Calculated properties

MACE-MPA-0 (machine-learned potential) gives MnP-type zirconium monotelluride a V/N of 24.5 Å³ per atom. Measurements on ZrTe (Pnma) find a volume of 24.20 Å³/atom (293 K, diffraction).
MACE-MPA-0 (machine-learned potential) predicts that CuAg$_{3}$SO (R3m, no. 160) has a V/N of 20.9 Å³ per atom.
GFN1-xTB (tight binding) predicts that Al$_{5}$InP$_{4}$As$_{2}$ (Cm, no. 8) has a V/N of 22.2 Å³ per atom.
rigid-ion Morse (force field) predicts that Ba$_{3}$GeO$_{5}$ (I4/mcm, no. 140) has a V/N of 17.6 Å³ per atom.
DFT (PBE) predicts that NbTe$_{4}$ (niobium tetratelluride) (P4/mcc, no. 124) has a V/N of 31.2 Å³ per atom. Experiment gives it a volume of 27.67 Å³/atom (diffraction).
DFT (PBE) predicts that Ta$_{4}$Nb$_{4}$CP$_{7}$ (Imm2, no. 44) has a V/N of 15.5 Å³ per atom.
PBE+rVV10L predicts that Sc$_{2}$InN$_{3}$ (I4/mmm, no. 139) has a V/N of 12.0 Å³ per atom.
DFT (PBEsol) predicts that zinc-blende indium(III) phosphide (F$\bar{4}$3m, no. 216) has a V/N of 25.4 Å³ per atom. As measured, InP (F-43m) has a volume of 25.41 Å³/atom (diffraction).
SevenNet-l3i5+D3(BJ) (machine-learned potential) gives HfSiO$_{4}$ (hafnium orthosilicate) (F$\bar{4}$3m, no. 216) a V/N of 23.2 Å³ per atom. As measured, HfSiO4 (I41/amd) has a volume of 10.73 Å³/atom (diffraction).
DFT (PBEsol) gives Ti2N2O (Cmc21) a V/N of 16.3 Å³ per atom.
PET-MAD-S 1.6 (machine-learned potential) gives Sn$_{3}$Si (Imm2, no. 44) a V/N of 31.3 Å³ per atom.
PET-OMAD-S (machine-learned potential) predicts that InBGa4Al6Sb12 (Cm) has a V/N of 28.2 Å³ per atom.
SevenNet-l3i5 (machine-learned potential) gives V2NbTa2C5 (Immm) a V/N of 10.6 Å³ per atom.
DFT (PBEsol) gives Na$_{2}$CdCl$_{4}$ (Pbam, no. 55) a V/N of 23.1 Å³ per atom.
PET-OMAD-S (machine-learned potential) gives Zr2TiN3 (I4/mmm) a V/N of 11.1 Å³ per atom.
DFT (PBEsol) predicts that Pb$_{2}$Si$_{2}$GeC$_{3}$ (Fmm2, no. 42) has a V/N of 16.6 Å³ per atom.
MACE-MPA-0 (machine-learned potential) predicts that c-boron nitride has a V/N of 6.0 Å³ per atom. When it is measured, the volume is 5.91 Å³/atom (diffraction).
PET-OMat-S (machine-learned potential) gives VTiO$_{4}$ (Cmmm, no. 65) a V/N of 10.5 Å³ per atom.
DFT (PBE) gives ScBiSb$_{2}$Se$_{3}$Te$_{3}$ (Pm, no. 6) a V/N of 32.0 Å³ per atom.
MACE-MPA-0 (machine-learned potential) gives Li$_{2}$TaNbO$_{6}$ (R$\bar{3}$, no. 148) a V/N of 11.0 Å³ per atom.
PET-OMat-S (machine-learned potential) gives ReRu (R$\bar{3}$m, no. 166) a V/N of 14.5 Å³ per atom.
PBE+D4 gives Bi$_{4}$SSe$_{3}$Te$_{2}$ (C2/m, no. 12) a V/N of 29.9 Å³ per atom.
SevenNet-0 (machine-learned potential) predicts that sapphire (aluminum oxide) has a V/N of 8.8 Å³ per atom. When Al2O3 (R-3c) is measured, the volume is 8.49 Å³/atom (diffraction).
PET-OMAD-S+D3(BJ) (machine-learned potential) predicts that In$_{6}$P$_{3}$SbAs$_{2}$ (P31m, no. 157) has a V/N of 26.9 Å³ per atom.